Simulation summary

Crystal & Symmetry & Case & Method & Remark & Result & expt. \\
\hline
Ta3Ag & Pm-3n & - & PET-OMAD-S (machine-learned potential) & - & longitudinal sound speed in the polycrystalline material 4.086 km/s; vt (polycrystal) 1.897 km/s; Debye temperature (elastic) 245.9 K & - \\
rock-salt SrO & Fm-3m, #225 & - & DFT-HSE06 & - & theoretical minimum direct band gap 4.890 eV & smallest direct gap = 5.79 eV (NaCl structure, 2 K, at X) \\
KTbS₂ & R-3m, #166 & - & DFT-PBEsol & - & theoretical band-gap energy 0.2 eV & - \\
PbSi₆C₂Ge₅ & R3m, #160 & - & MACE-MPA-0 (machine-learned potential) & - & minimum optical phonon frequency ω_min at the Γ point (imaginary modes negative) 28.08 1/cm & - \\
Zr₂WTa₃ & R-3m, #166 & - & DFT-PBEsol & - & B0 176 GPa & - \\
MgInAlSeS₃ & P1, #1 & - & optB88-vdW & doubtful: it includes the strain energy of another functional's geometry & ΔE_mix vs. I-4 MgInAlSe₄ and I-4 MgInAlS₄ 2.612 meV per atom & - \\
Pd₂Fe₇ & P-31m, #162 & - & DFT-PBEsol & - & electronic DOS in a window of about ±0.2 eV centered on the Fermi energy 0.986 states/eV per atom; spin polarisation in the vicinity of the Fermi level -66.23 %; largest local magnetic moment (spin contribution) 2.706 μB & - \\
AgCu₆Ge & P-6m2, #187 & - & r2SCAN-L & doubtful: it includes the strain energy of another functional's geometry & E_f 0.1 eV per atom & - \\
AgIn & P4/nmm, #129 & - & MACE-MPA-0 (machine-learned potential) & doubtful: it relaxed to a cell whose proportions differ from the given one's by over 8% & volume per atom 22 A^3/atom & - \\
YScAl₂O₆ & R-3, #148 & - & TASK & - & CBM effective mass 2.11 m₀ & - \\
Zn3Al2Te6 & R3 & - & MACE-MPA-0 (machine-learned potential) & without LO-TO splitting & highest optical phonon frequency at Γ 297 1/cm & - \\
tetragonal BaO2 & I4/mmm & -2% uniaxial strain along [100] & DFT-r2SCAN & doubtful: two programs disagree under PBEsol & lattice constant c 6.875 angstrom & unstrained BaO2 (C11, tetragonal, I4/mmm): a = 3.816, c = 6.851 Å \\
BaWSe₄ & I4₁/amd, #141 & +1% equibiaxial strain in (001) & DFT-HSE06 & - & theoretical minimum direct band gap 1.755 eV & - \\
Sr2GeS4 & P21/m & - & DFT-PBEsol & - & minimum optical phonon frequency ω_min at the Γ point (imaginary modes negative) -50.87 1/cm; one-third of the trace of the high-frequency dielectric tensor 5.254; orientationally averaged refractive index in the long-wavelength limit 2.292 & - \\
Ga₂AlNSb₂ & P3m1, #156 & - & DFT-r2SCAN & - & E_f 0.1 eV per atom & - \\
In₇Pb₂ & P-31m, #162 & - & r2SCAN+SOC & - & electronic DOS in a window of about ±0.4 eV centered on the Fermi energy 0.458 states/eV per atom & - \\
Zn₃WN₄ & I-42m, #121 & - & DFT-HSE06 & - & theoretical band-gap energy 3.3 eV & Zn3WN4 (Pmn21): band gap = 4.0 eV (powder, diffuse reflectance) \\
BaSi & Imma, #74 & - & DFT-PBEsol & - & volume per atom 28 A^3/atom & BaSi (Cmcm): volume = 30.97 Å³/atom (diffraction) \\
InCu4Sn & F-43m & - & vdW-DF-cx & - & E_f 0.0 eV per atom & - \\
ordered Al₀.₅Ga₀.₅VO₄ & Cm, #8 & - & WC & - & ΔE_mix vs. C2/m AlVO₄ and C2/m GaVO₄ 5.785 meV per atom & - \\
B1 NaF & - & - & HSE06+BSE & - & electron–hole binding energy of the lowest direct excitonic state 1.814 eV; lowest bright exciton energy 6.821 eV; index of refraction at 589 nm (excitons included) 1.416 & exciton binding energy = 0.8 eV, refractive index = 1.326 (single crystal, at 589 nm, 298 K) \\
Li₂H₄O₂BrI & Pmm2, #25 & - & MACE-MPA-0 (machine-learned potential) & - & E_f -1.3 eV per atom & - \\
ordered In₀.₁₂₅Ga₀.₆₂₅Al₀.₂₅P & R3m, #160 & - & PET-OMAD-S (machine-learned potential) & - & GH 41.53 GPa; Young's modulus (Voigt–Reuss–Hill average) 105.6 GPa; elastic modulus C11 140.0 GPa; elastic modulus C12 49.13 GPa; elastic modulus C13 40.57 GPa; elastic modulus C33 153.4 GPa & - \\
ScRhFeCd & F-43m, #216 & - & PBEsol+SOC & - & magnetic moment per atom 0.5 μB/atom & - \\